Simulation summary

zinc metavanadate (space group C2/m, No. 12), biaxially strained by +0.8% in the (100) plane; DFT-PBE (remark: doubtful: this method may have relaxed the cell to another structure than the given one); volume per atom 13.6 Å3/atom; vs expt.: unstrained ZnV2O6 (C2): volume 11.07 Å³/atom (diffraction)
Al2 K2 O7 Sb2 (space group P-3m1, No. 164), +2.4% shear, axes [1-100] and [0001]; DFT-PBEsol; strain energy 0.269 meV atom⁻¹; shear stress τ 0.212 GPa
Cu1 Ni2 Sn1 (space group R3m, No. 160), biaxially strained by +2% in the (0001) plane; DFT-PBEsol; density of electronic states g(E) within roughly 0.2 eV on either side of the Fermi level 0.525 states/eV per atom; strain energy 9.546 meV atom⁻¹; average of the two in-plane principal stresses (tension taken as positive) 5.953 GPa
CsKSnCl6 (space group I-4m2); DFT-PBEsol; a 7.184 Å; lattice parameter c 10.16 Å; theoretical density 3.188 g/cm³; mean nearest-neighbour distance 2.702 Å
LaScO3 (space group P3m1); LAK; direction-averaged hole mass m_h (harmonic mean) 1.937 m_0
SiGe (space group I-4m2); DFT-PBE; density of electronic states g(E) within roughly 0.2 eV on either side of the Fermi level 0.357 states/eV per atom
Sr5Ag4Al (space group P4/mmm); DFT-PBEsol (remark: doubtful); lattice parameter c 19.63 Å
Bi1 Gd1 Pt1 (space group P42/mmc, No. 131); SevenNet-0 (machine-learned potential); elastic stiffness coefficient c44 17.04 GPa; polycrystalline Poisson's ratio ν (Hill average) 0.394; polycrystalline P-wave velocity 3.199 km/s; isotropic aggregate V_S 1.339 km/s; Debye temperature from elastic constants 150.8 K
Br6 Nb1 Ti1 (space group Fm-3m, No. 225), at 1 GPa; DFT (LDA); net magnetic moment μ 0.00 μ_B/atom
PbF2 (space group P212121); HSE06@PBE; computed direct gap E_g,dir 5.585 eV; vs expt.: PbF2 (Fm-3m): band gap 5.84 eV (298 K, reflectance)
YGa3N4 (space group P3m1); PBE0@PBE; computed band gap E_g 3.41 eV
Co3 Eu1 Ga2 (space group P6/mmm, No. 191); PBE+U; ΔE_f -0.17 eV/atom
cubic perovskite PTO; DFT-PBE; volume per atom 12.5 Å3/atom; vs expt.: PbTiO3 (P4mm): volume 12.63 Å³/atom (diffraction)
ordered AlP0.5As0.5 (space group Cm, No. 8); PET-OMat-S (machine-learned potential); volume per atom 22.2 Å3/atom
ordered Mg0.5Zn0.5O (space group P3m1, No. 156); DFT-PBEsol; computed band gap E_g 1.80 eV; vs expt.: Mg0.5Zn0.5O (alloy): band gap 4.5 eV (film)
C2 Ta1 Ti1 (space group P4/mmm, No. 123), +1% uniaxial strain parallel to [100]; DFT-PBEsol; density of electronic states g(E) within roughly 0.2 eV on either side of the Fermi level 0.297 states/eV per atom; Fermi-surface average of v_F 6.845 10⁵ m/s; strain energy 1.681 meV atom⁻¹; axial stress under uniaxial loading (tensile positive) 5.003 GPa
Sb4SSe5, sheet; DFT-r2SCAN; VBM depth below vacuum 5.45 eV
Cl2 In1 Te2 Y1, two-dimensional (2D) nanosheet; RPBE (remark: doubtful); VBM depth below vacuum 5.70 eV
KYS2 (space group R-3m); DFT-PBE; compression modulus 43 GPa
ordered Na0.5Li0.5NbO3 (space group R3, No. 146), biaxially strained by +1.2% in the (0001) plane; DFT-PBEsol; direction-averaged hole mass m_h (harmonic mean) 2.721 m_0; strain energy 1.737 meV atom⁻¹; average of the two in-plane principal stresses (tension taken as positive) 2.345 GPa
Sr2MgWO6 (space group I4/m); TPSS (remark: doubtful: it includes the strain energy of another functional's geometry); ΔE_f -2.79 eV/atom
C3 Hf2 N1 Zr2 (space group R-3m, No. 166), biaxially strained by +0.5% in the (0001) plane; DFT-r2SCAN; computed band gap E_g 0.00 eV
Co2 Pd1 Pt1 (space group Pmmm, No. 47), spin polarization neglected; DFT-PBE; density of electronic states g(E) within roughly 0.4 eV on either side of the Fermi level 2.300 states/eV per atom
S1 Se3 Ta1 W1 (space group P3m1, No. 156); rev-vdW-DF2; volume per atom 20.9 Å3/atom